Calculated properties

## ZrPtSe2Te2 (space group Pm), sheet, 1 layer
PBEsol results
VBM depth below vacuum: 4.6 eV

## rock-salt BaO (space group Fm-3m), (001) surface, 13.7 Å film
WC results
VBM depth below vacuum: 2.5 eV
experiment: BaO (Fm-3m): ionisation energy = 5 eV (photoemission threshold)

## O2 Pb1 Sn1 (space group Pmm2), sheet, layer count 2
LDA results
remark: doubtful
VBM depth below vacuum: 4.4 eV

## BiScSeTe2, sheet
revTPSS results
VBM depth below vacuum: 5.4 eV

## 3R-MoSSe (space group R3m), sheet, layer count 2
LDA results
remark: doubtful
VBM depth below vacuum: 5.9 eV

## Ca2ZnN2 (space group I4/mmm), (110) surface, 10.0 Å film
PBE+D3(BJ) results
VBM depth below vacuum: 3.5 eV

## vacancy-ordered double perovskite Cs₂SnCl₆(111) surface, t_film = 6.0 Å
HSE06@PBE results
VBM depth below vacuum: 7.9 eV

## alpha-Ga₂O₃(0001) surface, t_film = 6.7 Å
HSE06@PBE results
VBM depth below vacuum: 8.2 eV

## Ge2 Sb2 Te5(010) surface (space group Cm), t_film = 12.2 Å
LDA results
VBM depth below vacuum: 4.9 eV

## wurtzite ZnO (space group P63mc), (10-10) surface, 8.5 Å film
PBE results
VBM depth below vacuum: 5.8 eV
experiment: ionisation energy = 8 eV ((10-10) face)

## 1T-PtSSe, sheet, layer count 2
PBE+D3(BJ) results
remark: doubtful
VBM depth below vacuum: 5.7 eV

## Na3LiS4 (space group P-6m2), (11-20) surface, 10.8 Å film
HSE06@PBE results
VBM depth below vacuum: 4.9 eV

## Ga2 S4 Zn1, (101) film, thickness t ≈ 9 Å (ordered-cell indices), Te substitution at the outermost S sites
PBEsol results
VBM depth below vacuum: 5.4 eV

## thortveitite-type In₂Si₂O₇(110) surface, t_film = 10.4 Å
HSE06@PBE results
VBM depth below vacuum: 8.7 eV

## Hg1 K4 P2(112̄0) surface (space group R3̄m), t_film = 8.4 Å
r2SCAN results
VBM depth below vacuum: 2.8 eV

## cubic diamond (C), (111) slab, film thickness: 22.6 Å, termination: H
HSE06@PBE results
VBM depth below vacuum: 3.9 eV

## Cd1 Mg1 Te2(112̄0) surface (space group R3m), t_film = 11.4 Å
PBEsol+D3(BJ) results
VBM depth below vacuum: 5.5 eV

## Cd1 Pb4 Te5(110) surface (space group I4/m), t_film = 21.2 Å
PBEsol results
VBM depth below vacuum: 4.5 eV

## Al1 Ga1 O3, (100) film, around 12 Å in thickness, indices relative to the ordered structure's axes
HSE06@PBE results
VBM depth below vacuum: 8.2 eV

## Mo1 S2, P-on-S substitution (PS) in a sheet, dopant: P, 4.17%
PBEsol results
remark: doubtful
VBM depth below vacuum: 5.9 eV

## C2 Si1 Ti1(112̄0) surface (space group P6₃mc), t_film = 6.4 Å
optB88-vdW results
VBM depth below vacuum: 4.4 eV

## Ga1 In1 N2(010) surface (space group Pmc2₁), t_film = 5.8 Å
PBEsol results
VBM depth below vacuum: 5.3 eV

## Bi1 Sb1(112̄0) surface (space group R3m), t_film = 11.1 Å
PBEsol results
VBM depth below vacuum: 4.4 eV

## Se1 Te1 Zn2(112̄0) surface (space group P3m1), t_film = 8.4 Å
PBE+D3 results
VBM depth below vacuum: 5.6 eV